Simulation summary

Calculations on ThV2O7 in P6_3/mmc, no. 194 with DFT (r2SCAN) yield a volume of 23.0 Å³ per atom. Experiment gives ThV2O7 (Pna21) a volume of 14.23 Å³/atom (293 K, diffraction).

Calculations on CoIrGe2 in Pmn21 with DFT (r2SCAN) yield a bulk modulus of 153 GPa.

With DFT (r2SCAN), we obtain for LiAgO2 in P4_2/mmc, no. 131 an energy of formation of -0.90 eV per atom.

Calculations on K2Cd(N3)4 in C2, no. 5 with DFT (r2SCAN) yield an energy of formation of 0.13 eV per atom.

Calculations on MnNi6In2Ge4 in P6/mmm, no. 191 with DFT-PBE yield a largest atomic moment of 3.41 μB, a magnetisation of 0.00 T, a size of the spin polarisation at Fermi level of 0.0 % and a lead of parallel spins over the best other order of -61 meV per magnetic atom.

Calculations on Cs3Au3Sb2 in R-3m, no. 166 with r²SCAN+rVV10 yield an energy given off on taking up O2 of 5.32 eV per molecule and a mass that the first step takes up as O2 of 1.9 %.

Calculations on TlReF6 in R-3m with DFT (r2SCAN) (remark: the magnetic order is undecided) yield a net moment of 0.25 μB per atom.

With r²SCAN+U+rVV10, we obtain for NiCl2 in Imm2, no. 44 a net moment of 0.00 μB per atom.

Calculations on LaY2N3 in I4/mmm, no. 139 with DFT (r2SCAN) yield a net moment of 0.00 μB per atom.

With r²SCAN+rVV10, we obtain for double perovskite Cs2NaScBr6 an energy of formation of -2.04 eV per atom.

With a test of r²SCAN+U's magnetic order (no splitting calculated), we obtain for CrTiSiO5 in P-1 a mean altermagnetic splitting in HSE06 of 0.000 eV.

Calculations on AgCoF5 in C2/c with r²SCAN+rVV10 yield a net moment of 0.00 μB per atom.

With DFT (r2SCAN), we obtain for black dioptase (CuSiO3) in R-3, no. 148 a largest atomic moment of 0.68 μB.

With DFT (r2SCAN), we obtain for Ta3VC4 in Pm-3m, no. 221 (spin polarization neglected) a bulk modulus of 331 GPa.

Calculations on Bi2AlS2Br5 in P-1, no. 2 with r²SCAN+D4 yield a net moment of 0.00 μB per atom.

Calculations on MnMoCl6 in P1 with r²SCAN+U (remark: the magnetic order is undecided) yield a largest atomic moment of 4.47 μB, a magnetisation of 0.39 T and a lead of parallel spins over the best other order of 1 meV per magnetic atom.

Calculations on zinc-blende MgS with r²SCAN+rVV10 yield a density of 2.08 g/cm³, an energy above competing phases of 58 meV/atom and a cohesive energy of 4.09 eV/atom. Measurements on MgS (Fm-3m) find a cohesive energy of 185 kcal/mol (six-coordinate structure). Measurements on MgS (NaCl type, Fm-3m) find a density of 2.66 g/cm³.

Calculations on CuPa2O6 in Immm with DFT (r2SCAN) yield a volume of 14.8 Å³ per atom.

With DFT (r2SCAN), we obtain for Li2ScPd2As2 in R-3m, no. 166 a density of 6.21 g/cm³, a cohesive energy of 3.87 eV/atom and a states at Fermi level of 0.27 per eV per atom.

With DFT (r2SCAN), we obtain for Cs2HgF4 in I4/mmm, no. 139 a net moment of 0.00 μB per atom.

Calculations on alpha-LiIO3 with hybrid DFT (HSE06) yield a theoretical least direct gap of 5.33 eV.

With DFT (r2SCAN), we obtain for Heusler Ru2TaGa in Fm-3m a density of 12.94 g/cm³, an energy above competing phases of -170 meV/atom, a cohesive energy of 6.48 eV/atom and a states at Fermi level of 0.016 per eV per atom.

Calculations on half-Heusler LuAuSn with DFT (r2SCAN) yield a density of 11.28 g/cm³, an energy above competing phases of -163 meV/atom and a cohesive energy of 4.52 eV/atom.

Calculations on BiO(N3) in P4/nmm with r²SCANh yield a volume of 15.9 Å³ per atom.